Calculated properties

With SCAN, we obtain for AgCrSSe (R3m) a net spin moment of 0.75 μB per atom. Calculations on Hg2Zn2SSe3 (Pm) with DFT (r2SCAN) yield a ⟨d⟩ from the Hg site to its 4 NNs of 2.613 Å. With DFT-PBEsol, we obtain for an isolated sheet of MoS2 (+0.8% in-plane biaxial strain) (remark: without LO-TO splitting) a highest optical phonon frequency at Γ of 469 cm-1. With DFT-PBE, we obtain for FeCo2Ni (P4/mmm) a mean density of states in a window of roughly ±0.2 eV centred on EF of 0.837 states/eV per atom, a spin polarization near the Fermi level of -66.53 % and a largest local magnetic moment (spin contribution) of 2.681 Bohr magnetons. Calculations on Zn2STe (R3m) (+1.5% uniaxial deformation along [0001]) with DFT-PBE (remark: without LO-TO splitting) yield a highest optical phonon frequency at Γ of 275 cm-1. With DFT-PBE, we obtain for Cd2SeTe (P3m1) (+0.8% (0001) biaxial strain) a strain-induced change in total energy of 0.688 meV per atom and an average of the two in-plane principal stresses (tension taken as positive) of 0.543 GPa. With HSE03, we obtain for HfWV2O8 (P2) a net spin moment of 0.33 μB per atom. Calculations on TiCoZn2 (Fm-3m) (lattice fixed to that of TiPdZn2) with DFT (r2SCAN) yield a net spin moment of 0.37 μB per atom. Calculations on zinc blende AlP (F-43m) with PBE+D3 yield a hole effective mass (harmonic mean over directions) of 0.349 m0. Calculations on Cr2In (I4/mmm) (applied [100]–[001] shear of +3.6%) with DFT (LDA) yield a mean density of states in a window of roughly ±0.2 eV centred on EF of 0.934 states/eV per atom, a Fermi velocity averaged over the Fermi surface of 2.751 10⁵ m/s, a strain-induced change in total energy of 5.418 meV per atom and a stress in shear of 3.481 GPa. With DFT-PBE, we obtain for GeSi7 (Cmm2) (remark: without LO-TO splitting) a highest optical phonon frequency at Γ of 513 cm-1. With PET-MAD-S 1.6 (machine-learned potential), we obtain for rock salt LaS (3 GPa) an average volume per atom of 24.8 Å³/atom. Measurements on LaS (Fm-3m) at ambient pressure find a volume of 25.08 Å³/atom (diffraction). Calculations on VMn12Fe10B6 (F-43m) with DFT-PBE yield an a-axis length of 10.48 Å. With RPBE, we obtain for tetragonal BaCu2S2 (+2% uniaxial deformation along [100]) an average volume per atom of 20.6 Å³/atom. Experiment gives unstrained BaCu2S2 (Pnma) a volume of 19.67 Å³/atom (diffraction). With PBE0, we obtain for Cs2YAsSe (P-6m2) (+1% (0001) biaxial strain) (remark: doubtful: the step to a band edge, which was taken from another method's bands, may not hold here) a calculated band-gap energy of 1.17 eV. Calculations on Sr3LaSi8 (R32) with DFT-PBE yield an average volume per atom of 23.3 Å³/atom.